## tetragonal SrSe₂ in I4/mcm, No. 140, on the lattice of SrS2
WC results
elastic constant C33: 118.5 GPa
elastic constant C44: 36.96 GPa
Poisson's ratio (Voigt–Reuss–Hill average): 0.318
polycrystalline longitudinal sound velocity: 4.919 km s⁻¹
polycrystalline transverse sound velocity: 2.542 km s⁻¹
Debye temperature derived from elastic moduli: 296.5 K

## trigonal TaSiC₂ in P3m1, No. 156
r2SCAN results
elastic constant C33: 426.6 GPa
elastic constant C44: 60.30 GPa
Poisson's ratio (Voigt–Reuss–Hill average): 0.296
polycrystalline longitudinal sound velocity: 6.647 km s⁻¹
polycrystalline transverse sound velocity: 3.577 km s⁻¹
Debye temperature derived from elastic moduli: 516.4 K

## rhombohedral GeTe
PBE results
elastic constant C33: 36.90 GPa
elastic constant C44: 26.23 GPa
Poisson's ratio (Voigt–Reuss–Hill average): 0.203
polycrystalline longitudinal sound velocity: 3.316 km s⁻¹
polycrystalline transverse sound velocity: 2.025 km s⁻¹
Debye temperature derived from elastic moduli: 219.4 K
experiment: Poisson's ratio 0.25 (rhombohedral, ceramic, 300 K, derived from ultrasonic sound velocities), longitudinal speed of sound 3.3 km/s (polycrystal, resonant ultrasound spectroscopy), transverse speed of sound 1.8 km/s (polycrystal, resonant ultrasound spectroscopy), Debye temperature 205 K (trigonal, distorted NaCl, calorimetric, three-dimensional Debye fit, 50 K to room temperature)

## tetragonal InGaAl₂Sb₄ in P-4m2, No. 115
PBE results
elastic constant C33: 69.12 GPa
elastic constant C44: 32.63 GPa
Poisson's ratio (Voigt–Reuss–Hill average): 0.257
Vickers hardness predicted by an empirical model: 3.941 GPa
polycrystalline longitudinal sound velocity: 4.095 km s⁻¹
polycrystalline transverse sound velocity: 2.341 km s⁻¹

## tetragonal KLaZr₂O₆ in P4/mmm, No. 123
PBE results
elastic constant C33: 321.2 GPa
elastic constant C44: 68.22 GPa
Poisson's ratio (Voigt–Reuss–Hill average): 0.273
polycrystalline longitudinal sound velocity: 7.100 km s⁻¹
polycrystalline transverse sound velocity: 3.967 km s⁻¹
Debye temperature derived from elastic moduli: 541.0 K

## tetragonal ordered AlAs₀.₅Sb₀.₅ in P-4m2, No. 115
revPBE results
elastic constant C33: 86.08 GPa
elastic constant C44: 41.76 GPa
Poisson's ratio (Voigt–Reuss–Hill average): 0.247
Vickers hardness predicted by an empirical model: 5.034 GPa
polycrystalline longitudinal sound velocity: 5.088 km s⁻¹
polycrystalline transverse sound velocity: 2.950 km s⁻¹

## Cd2SSe in P-4m2
r²SCAN+D3(BJ) results
elastic constant C33: 69.93 GPa
elastic constant C44: 23.15 GPa
Poisson's ratio (Voigt–Reuss–Hill average): 0.379
polycrystalline longitudinal sound velocity: 3.912 km s⁻¹
polycrystalline transverse sound velocity: 1.729 km s⁻¹
Debye temperature derived from elastic moduli: 194.4 K

## hexagonal ordered W₀.₅Mo₀.₅Te₂ in P-6m2, No. 187
r²SCAN+rVV10 results
elastic constant C33: 43.76 GPa
elastic constant C44: 18.59 GPa
Poisson's ratio (Voigt–Reuss–Hill average): 0.191